{"compound": "cubic Fe2Pd", "space_group": "Fd-3m, no. 227", "method": "r2SCAN meta-GGA", "average DOS within approximately ±0.2 eV of the Fermi level [states/eV per atom]": 0.495, "near-EF spin polarization [%]": -52.29, "Hill shear modulus [GPa]": 85.94, "Hill-averaged Young's modulus [GPa]": 221.1, "C11 [GPa]": 250.2, "C12 [GPa]": 133.3}
{"compound": "trigonal Cs3YNb2O8", "space_group": "P-3m1, no. 164", "method": "GGA-PBEsol", "formation enthalpy [eV per atom]": -2.66}
{"compound": "tetragonal magnesium gallium selenide (MgGa2Se4)", "space_group": "I-42m, no. 121", "method": "r2SCAN meta-GGA", "lowest optical-branch frequency at the BZ center (negative for an imaginary mode) [cm⁻¹]": 82.92, "orientation-averaged phonon thermal conductivity at room temperature [W/m·K]": 10.91, "300 K lattice thermal conductivity (LTC) transverse to the c axis [W/m·K]": 13.32, "lattice contribution to the c-axis thermal conductivity at room temperature [W/m·K]": 6.108, "average lattice thermal conductivity of the isotopically pure crystal at room temperature [W/m·K]": 11.35}
{"compound": "orthorhombic Ti2Rh2Co3Ni", "space_group": "Fmmm, no. 69", "system": "uniaxially strained by +2.4% along [001], zero transverse strain", "method": "r2SCAN meta-GGA", "average DOS within approximately ±0.2 eV of the Fermi level [states/eV per atom]": 0.936, "total energy per atom referenced to zero strain [meV per atom]": 7.346, "uniaxial stress (tension positive) [GPa]": 7.848}
{"compound": "Ta2NbMo5", "space_group": "C2/m", "method": "MACE-MPA-0 (machine-learned potential)", "bulk modulus [GPa]": 278}
{"compound": "hexagonal iridium monoboride (IrB)", "space_group": "P63/mmc, no. 194", "method": "MACE-MPA-0 (machine-learned potential)", "remark": "without LO-TO splitting", "highest-frequency Γ mode without LO–TO splitting [cm⁻¹]": 450}
{"compound": "rhombohedral MgHg4SeTe4", "space_group": "R3m, no. 160", "method": "GAM", "remark": "without LO-TO splitting", "highest-frequency Γ mode without LO–TO splitting [cm⁻¹]": 253}
{"compound": "tetragonal PtPdSi4", "space_group": "P4/mmm, no. 123", "method": "HSE06 hybrid DFT", "formation enthalpy [eV per atom]": -0.36}
{"compound": "tetragonal AuNi2Zn", "space_group": "I-4m2, no. 119", "method": "MACE-MPA-0 (machine-learned potential)", "lowest optical-branch frequency at the BZ center (negative for an imaginary mode) [cm⁻¹]": 106.8}
{"compound": "rhombohedral SnSb2S2Te2", "space_group": "R3m, no. 160", "method": "r²SCAN+rVV10", "volume per atom [A^3/atom]": 28.3}
{"compound": "Na4BrCl3", "space_group": "Amm2", "method": "r2SCAN meta-GGA", "ε∞ (isotropic average)": 2.046, "zero-frequency electronic refractive index (directional average)": 1.430}
{"compound": "rhombohedral LaSc2Ga2N5", "space_group": "R-3m, no. 166", "system": "at the lattice parameters of YSc2Ga2N5", "method": "DFT-LDA", "calculated minimum direct band gap [eV]": 0.561}
{"compound": "CaC2N2Se2", "space_group": "C2/c", "system": "+1.2% uniaxial strain along [010]", "method": "GGA-PBEsol", "remark": "without LO-TO splitting", "highest-frequency Γ mode without LO–TO splitting [cm⁻¹]": 2021}
{"compound": "rhombohedral KB2TaO6", "space_group": "R-3, no. 148", "method": "DD-r²SCANH", "calculated electronic band gap [eV]": 6.89}
{"compound": "rhombohedral Co5Al2", "space_group": "R-3m, no. 166", "method": "r2SCAN meta-GGA", "net magnetization [μB/atom]": 1.15}
{"compound": "D03 Fe3Ge", "method": "HISS", "remark": "doubtful: the run may have ended in a false, metastable or unconverged electronic or spin state", "net magnetization [μB/atom]": 2.23, "measured": "saturation moment per atom 1.323 μB (saturation magnetisation)"}